First-principles data

With r2SCAN, we obtain for a (112̄0)-oriented surface of LaY₂LuO₆ in No. 156 (t_film = 7.4 Å) (remark: doubtful: it includes the strain energy of another functional's geometry) a surface formation energy of 1.32 J m⁻².
With PBEsol, we obtain for the neutral H interstitial in orthorhombic perovskite KNbO₃ (vs. pure elements, 30 atoms/cell) (remark: doubtful: it relaxed to a cell whose proportions differ from the given one's by over 8%) an E_form of 0.31 eV.
Calculations on a (1 1 0)-oriented surface of B2 PtAl in No. 221 (t_film = 10.9 Å) with LDA yield a N(E) within ~0.2 eV of EF of 0.409 states/eV per atom.
With r2SCAN+D3(BJ), we obtain for WMoN2 in P-3m1 a N(E) within ~0.2 eV of EF of 0.421 states/eV per atom and an average Fermi velocity of 7.658 10⁵ m/s.
As measured, bulk LaTe3 (Cmcm) has a band gap of 0 eV (a metal, no gap). Calculations on a two-dimensional crystal of LaTe₃ in No. 63 (2 monolayers) with LDA yield a calculated E_gap of 0.00 eV.
Calculations on a two-dimensional crystal of Pt₂SSe₃ in No. 12 (1 layer thick) with PBE+D3(BJ) yield an ionization potential (IP) of 4.76 eV.
With PBE, we obtain for HfWO5 in Pmma a cell parameter a of 7.443 Å, a lattice parameter b of 3.850 Å and a lattice parameter c of 6.287 Å.
In experiments on the (110) surface of AlSb (F-43m), the ionisation energy is 5.22 eV ((110) face). Calculations on a (1 1 0)-oriented surface of AlSb in No. 216 (t_film = 13.1 Å) with PBE+D3 yield an ionization potential (IP) of 4.66 eV.
With MACE-MPA-0 (machine-learned potential), we obtain for the (010) surface of CoPdNi2 in C2/m (7.8 Å film) a surface formation energy of 2.05 J m⁻².
With HSE06@PBE, we obtain for a (0 0 1)-oriented surface of SnF₂ in No. 92 (t_film = 6.3 Å) an ionization potential (IP) of 6.26 eV.
When ZrO2 (phase not stated) is measured, the electron affinity is 2.5 eV. With HSE06@PBE, we obtain for the (100) surface of ZrO2 in Pca21 (10.5 Å film) a CBM depth below vacuum of 3.08 eV.
Calculations on Zn substituting for Fe in bcc Fe in Im-3m (6.25% Zn) with r2SCAN yield a N(E) within ~0.4 eV of EF of 0.691 states/eV per atom, a spin polarisation near the Fermi level of -56.31 %, a net μ_spin per cell of 39.19 μB and a largest local magnetic moment (spin contribution) of 2.735 μB.
Calculations on K₂AlInTe₄ in No. 121 with PBE yield a compression modulus of 17 GPa.
With PBEsol, we obtain for rock-salt BaO in No. 225 a V/N of 20.7 Å³/atom.
With PBEsol, we obtain for a (1 1 0)-oriented surface of BeZnO₂ in No. 122 (t_film = 4.5 Å) a calculated smallest direct gap of 2.923 eV.
With PBEsol, we obtain for a neutral Sc monovacancy (site 3 of 3) in YSc₃In₂N₆ in No. 25 (24-site supercell) a mean outward relaxation of the nearest neighbours around the defect of 0.199 Å and a maximum host-atom displacement of 0.250 Å.
Calculations on a substitutional I impurity at the S site (site 2 of 3) in Zn₅S₃Se₂ in No. 8 (1-in-9 replacement) with LDA (remark: doubtful: it includes the strain energy of another functional's geometry) yield an energy of substitution of 2.35 eV.
With PBEsol, we obtain for LaYLuScO₆ in No. 146 a V/N of 15.6 Å³/atom.
With PBEsol, we obtain for a (1 1 0)-oriented surface of HfPtSi in No. 62 (t_film = 10.0 Å) a mean nearest-neighbour distance of 2.494 Å, a film thickness measured between the outermost atomic centers of 9.239 Å and a minimum atomic pair distance r_min of 2.332 Å.
With HSE06@PBE, we obtain for a (112̄0)-oriented surface of In₂AlP₂As in No. 156 (t_film = 8.3 Å) a CBM depth below vacuum of 3.69 eV.
With PBE, we obtain for a (0 0 1)-oriented surface of CrFe₂ in No. 69 (t_film = 17.8 Å) (remark: not the ground state) a net spin moment of 1.30 μ_B/atom.
With PBEsol, we obtain for neutral antisite B on the P sublattice in cristobalite-type BPO₄ (30-site supercell) a net μ_spin per cell of 2 μB and a largest local magnetic moment (spin contribution) of 0.319 μB.
Calculations on a substitutional Li impurity at the Mg site in Mg₃Ni₃As₄ in No. 160 (1-in-9 replacement) with PBEsol yield an energy of substitution of -0.15 eV.
Calculations on B2 TiOs in No. 221 with PBE yield a N(E) within ~0.2 eV of EF of 0.214 states/eV per atom.
Calculations on a (1 1 0)-oriented surface of B2 MgSc (t_film = 7.6 Å) with r2SCAN yield a surface formation energy of 1.18 J m⁻².
Calculations on a (100) slab of TaAsP (~12 Å thick, indexed on the ordered crystal's axes, outermost As replaced by Bi) with PBE+rVV10L (remark: doubtful: the average over energy may be far from the value at the Fermi level itself, and can even change the other way) yield a N(E) within ~0.2 eV of EF of 0.321 states/eV per atom.
With PBE, we obtain for CoRu7Ge4Si4 in P1 (far pair) a cell parameter a of 8.233 Å, a lattice parameter b of 8.261 Å, a lattice parameter c of 8.344 Å and a shortest Co···Co pair distance d_min of 4.433 Å.
Calculations on the (010) surface of ZrTiSi2 in Pmn21 (20.3 Å film) with PET-OMat-S (machine-learned potential) yield a surface formation energy of 2.21 J m⁻².
With r2SCAN, we obtain for a substitutional N impurity at the C site (site 5 of 8) in MoSi₇C₈ in No. 160 (12.5% N doping) a cell parameter a of 3.078 Å, a lattice parameter c of 61.73 Å, a ⟨dNN⟩ (dopant site, 4-fold coordination) of 1.892 Å and a change in average atomic volume of -0.890 %.
With PBEsol, we obtain for PtPd₃Ni₂Si₃ in No. 38 a N(E) within ~0.2 eV of EF of 0.217 states/eV per atom.
Calculations on Ba₂HfZrO₆ in No. 123 with PBEsol yield a cell parameter a of 4.169 Å and a lattice parameter c of 8.339 Å.
Calculations on InGaAl₂O₆ in No. 146 with PBEsol yield a conduction-band effective mass of 0.31 m0.